Computed values

ThPdGa (#189); r2SCAN meta-GGA; atomic volume: 21.1 Å³/atom
CoCl2 (#225); r2SCAN+rVV10; atomic volume: 18.7 Å³/atom [lab value: CoCl2 (R-3m): volume 21.09 Å³/atom (diffraction)]
LiCoMn2O6 (#146); r2SCAN+U; atomic volume: 8.9 Å³/atom
Ba2MnScO5 (#26); r2SCAN+U; atomic volume: 14.9 Å³/atom